## ordered PbGeS1.5Se1.5 (C2/m)
rev-vdW-DF2 results
lattice parameter a: 18.47 angstrom
lattice constant b: 3.764 angstrom
cell parameter along the c axis: 7.092 angstrom
theoretical density: 6.057 g cm⁻³
mean distance to the closest neighbouring atom: 2.608 angstrom
conventional unit cell angle β: 96.99 deg

## Zr2N2S (P63/mmc)
PBEsol results
atomic volume: 14 Å^3/atom
measured: volume = 14.47 Å³/atom (diffraction)

## V3Li4SbO8 (C2/m)
PBE+U results
total magnetic moment per atom: 0.1 μB/atom

## BiHfSrKO6 (F-43m), biaxially strained by +2.25% in the (001) plane, cell otherwise fixed
PBEsol results
remark: doubtful
directional harmonic mean hole mass ⟨1/m_h*⟩⁻¹: 1.377 m_e